We ran optB86b-vdW on sulfur dioxide in Aea2 and found that its volume is 17.6 Å³ per atom. When it is measured, the volume is 18.45 Å³/atom (143 K, diffraction).
When InNZr₂ MAX phase is calculated with r2SCAN+rVV10, the volume is 17.3 Å³ per atom.
We ran HSE06 on AuPSr₂ in Fm3̄m and found that its volume is 26.7 Å³ per atom.
When Bi₂CdIr₂La in P4̄m2 is calculated with PBEsol, the volume is 24.3 Å³ per atom.
When Br₂Cl₄Cs₂Sn in I4/mmm is calculated with r2SCAN, the volume is 33.7 Å³ per atom.
We ran r2SCAN on Sc3Zr3TaN8 in C2/m and found that its volume is 12.2 Å³ per atom.
When InLa₄S₃ in Pm3̄m is calculated with PBEsol, the volume is 26.9 Å³ per atom.
We ran r2SCAN+U on Cu₂O₂RbTl in P4̄m2 and found that its volume is 20.4 Å³ per atom.
When Al₄FeMnN₆ in R3m is calculated with PBEsol, the volume is 10.1 Å³ per atom.
We ran r2SCANh on O₂₀SiTi₉ in I4̄ and found that its volume is 11.0 Å³ per atom.
When LiMgTaO3 in Cm is calculated with r2SCAN+rVV10, the volume is 9.5 Å³ per atom.
When B₂Pt₃S₆ in P6/m is calculated with r2SCAN, the volume is 23.5 Å³ per atom.
We ran r2SCAN+rVV10 on NiO₄Sr₃ in I4/mmm and found that its volume is 14.6 Å³ per atom.
When Cs2SrGeO4 in I-4 is calculated with r2SCAN, the volume is 21.6 Å³ per atom.
When ScSbO4 in Pnc2 is calculated with r2SCAN, the volume is 11.6 Å³ per atom.
We ran HSE06 on Be₂MgO₃ in R3m and found that its volume is 8.0 Å³ per atom.
When AgAuGa₂Te₄ in I4̄ is calculated with HSE06+D3, the volume is 28.9 Å³ per atom.
We ran r2SCAN on BaO₆Ta₄ in P4/mmm and found that its volume is 13.0 Å³ per atom.
We ran r2SCAN on Pd₄W in I4/m and found that its volume is 14.8 Å³ per atom.
We ran r2SCAN on MoO₃Rb in Pm3̄m and found that its volume is 12.5 Å³ per atom.
We ran r2SCAN on O₃SnTi in I4 and found that its volume is 14.6 Å³ per atom.
When LiMn₃Te₄ in P4̄3m is calculated with r2SCAN, the volume is 31.0 Å³ per atom.
We ran r2SCAN+U on cupric oxide in I4₁/acd and found that its volume is 9.7 Å³ per atom. When CuO (C2/c) is measured, the volume is 10.11 Å³/atom (diffraction).
We ran HSE06 on FHf₄In₂N₈Na₃ in P3̄m1 and found that its volume is 12.6 Å³ per atom.